Calculated properties

| compound | symmetry | theory | average volume per atom [A^3/atom] | experiment |
|---|---|---|---|---|
| Cs2BaNp2O7 (cesium barium neptunium oxide) | I4/mmm | r²SCAN | 18.9 | - |
| Co2Sb3 (cobalt antimonide) | R-3c | r²SCAN | 19.1 | - |
| intermetallic Pd3Ag2Ga8 | P2/m | r²SCAN | 17.2 | - |
| Rb2TlRuCl6 (rubidium thallium ruthenium chloride) | I4/m | r²SCAN+rVV10 | 28.9 | - |
| Sc8SbTe3 | Pm | r²SCAN | 23.8 | - |
| Sc4HfZr3 | Pmn21 | r²SCAN | 23.8 | - |
| Rb2CaNp3O12 (rubidium calcium neptunium oxide) | C2/m | r²SCAN | 18.6 | - |
| Rb2NaNiCl6 (rubidium sodium nickel chloride) | P-3m1 | r²SCAN+U+rVV10 | 25.9 | - |
| LaAlMoO6 | P312 | r²SCAN | 12.7 | - |
| NaTlZrBr6 | P-31c | r²SCAN+rVV10 | 33.9 | - |
| CrPaCl6 (chromium protactinium chloride) | C2/m | r²SCAN+U+rVV10 | 26.9 | - |
| Ba4YPu3O12 (barium yttrium plutonium oxide) | Im-3m | r²SCAN | 16.7 | - |
| PtN2S2 | C2/m | r²SCAN+rVV10 | 19.9 | - |
| C7H3N3O4 | Pbcn | r²SCAN+rVV10 | 10.4 | - |
| Hf3NbC4 (hafnium niobium carbide) | Cmmm | r²SCAN | 12.1 | - |
| HgZnS2 (mercury zinc sulfide) | Pnma | r²SCAN+rVV10 | 21.8 | - |
| intermetallic CaPtBi2 | P4/nmm | r²SCAN+rVV10 | 25.7 | - |
| intermetallic Y2ZnGa2 | C2/m | r²SCAN | 21.3 | - |
| intermetallic Y2Pd2Zn3 | C2/m | r²SCAN | 18.7 | - |
| Co4Si5 | P21/m | r²SCAN | 11.9 | - |
| Y2CuTe4 (yttrium copper telluride) | Fd-3m | r²SCAN+rVV10 | 31.7 | - |
| intermetallic Au3Zn2 | Fdd2 | r²SCAN | 16.1 | - |
| CsSrHgI5 (cesium strontium mercury iodide) | C2/c | r²SCAN+rVV10 | 47.9 | - |
| Ta3SeI7 | P63mc | r²SCAN+rVV10 | 30.9 | - |
| intermetallic ZrPd5 | Cmmm | r²SCAN | 15.7 | - |
| La5AsTe5 | C2/m | r²SCAN+rVV10 | 35.6 | - |
| intermetallic NiCu2Zn5 | I4/mmm | r²SCAN | 12.5 | - |
| intermetallic YTi2Ga4 | I4/mmm | r²SCAN | 17.7 | volume = 17.65 Å³/atom (diffraction) |
| intermetallic InGa8 | I4/mmm | r²SCAN | 18.8 | - |
| intermetallic Ba3Pt2Ag2Zn4 | P-3m1 | r²SCAN | 26.1 | - |
| Sr2MnNpSe5 (strontium manganese neptunium selenide) | Cmc2_1 | r²SCAN+rVV10 | 27.0 | - |
| MgFeRhO4 (magnesium iron rhodium oxide) | P4_122 | r²SCAN+U | 10.9 | - |